Simulation summary

* triclinic V8GaC4 (P-1), neutral Ga-on-vanadium antisite defect (site 1 of 4), 26-atom supercell: HSEsol electronic density of states near the Fermi level (within about 0.4 eV) 0.431 states/eV per atom
* orthorhombic Mg2PdO4 (Imma), Be-on-Mg substitution (6-fold site), sublattice concentration 1/16: r2SCAN+D3(BJ) ΔE_sub 1.5 eV
* YNi2Al2 (I4/mmm): PBEsol (remark: without LO-TO splitting) ω_max(Γ) 386 cm-1
* rhombohedral Ti4CrCN4 (R-3m), neutral N-on-C antisite defect, 40-atom supercell: PBEsol electronic density of states near the Fermi level (within about 0.4 eV) 0.404 states/eV per atom, DOS spin polarization near EF 1.00 %, total spin moment ms of the cell 7.443 μB, maximum site-projected spin moment 1.871 μB
* monoclinic MnFeS3 (P21/m): r2SCAN calculated bandgap energy 0.0 eV
* monoclinic Mg2CdZnSe4 (Cm): LDA (remark: doubtful: it includes the strain energy of another functional's geometry) formation energy from the elements -0.9 eV/atom
* tetragonal Sr2Pt4CuAl3 (P-4m2), Li-on-Cu substitution, sublattice concentration 1/4: PBEsol ΔE_sub -0.5 eV
* orthorhombic CsSrCO3F (Amm2), La-on-Sr substitution, sublattice concentration 1/4: r2SCAN (remark: doubtful) total spin moment ms of the cell 0.188 μB, maximum site-projected spin moment 0.163 μB
* tetragonal YZrZn2 (P4/mmm): PBEsol V/N 20 Å³/atom
* Sc4CSn2 (I4/mmm), (001) surface, 7.4 Å film: MS0 (remark: doubtful: it includes the strain energy of another functional's geometry) surface energy 0.7 J/m²
* B-Ta2O5: PBEsol V/N 12 Å³/atom; vs experiment: Ta2O5 (Pmmm): volume 12.73 Å³/atom (diffraction)
* tetragonal SnPb7S2Se4Te2 (I4/mmm): r2SCAN (remark: doubtful: the gap is so narrow that the bands may be inverted) hole effective mass mh* harmonically averaged over directions 0.109 m_e
* InGaZnO4 (R3m), Mg substituting for In, 1 in 4: MACE-MPA-0 (machine-learned potential) ΔE_sub -1.1 eV
* monoclinic Ca3La3Pd4 (C2), neutral La-on-Pd antisite defect (site 3 of 3), 30-atom supercell: r2SCAN+SOC electronic density of states near the Fermi level (within about 0.4 eV) 0.790 states/eV per atom
* ScPdGa4 (P21/m): rMS-RPBEl electronic density of states near the Fermi level (within about 0.4 eV) 0.284 states/eV per atom
* CaPd2O4 (I41/a), neutral Ca vacancy, 28-atom cell: AM05 electronic density of states near the Fermi level (within about 0.4 eV) 0.809 states/eV per atom
* V6Mo (R-3): HSE06 (remark: doubtful: it includes the strain energy of another functional's geometry) formation energy from the elements 0.0 eV/atom
* SiSn (Fmmm), (001) surface, 5.5 Å film, hydrogen-capped: HSE12s calculated minimum direct energy gap 1.366 eV
* hexagonal HfAgZn(11-20) slab (P-6m2), film 6.8 angstroms in thickness: PET-MAD-S 1.6 (machine-learned potential) surface energy 1.7 J/m²
* orthorhombic FrAuSe (Cmcm): PET-MAD-S 1.6 (machine-learned potential) (remark: doubtful: it relaxed to a cell whose proportions differ from the given one's by over 8%) compression modulus 12 GPa
* LaAuGe (P-6m2), (11-20) surface, 8.8 Å film: HSE06 calculated bandgap energy 0.0 eV
* cubic La3CSb (Pm-3m), Sr-on-La substitution, sublattice concentration 1/24: SCAN+rVV10 (remark: doubtful: it includes the strain energy of another functional's geometry) ΔE_sub 0.4 eV
* YMn3AlGa3O12 (R-3): PBEsol (remark: not the ground state) polycrystalline Poisson's ratio ν (Hill average) 0.287, longitudinal sound velocity vl (polycrystalline) 7.840 km/s, transverse wave speed cT in a polycrystalline solid 4.284 km/s, θD from elastic constants 666.2 K
* triclinic In6P2As3Sb (P1), S-on-P substitution (site 1 of 2), sublattice concentration 1/4: r2SCAN (remark: doubtful) ΔE_sub -0.1 eV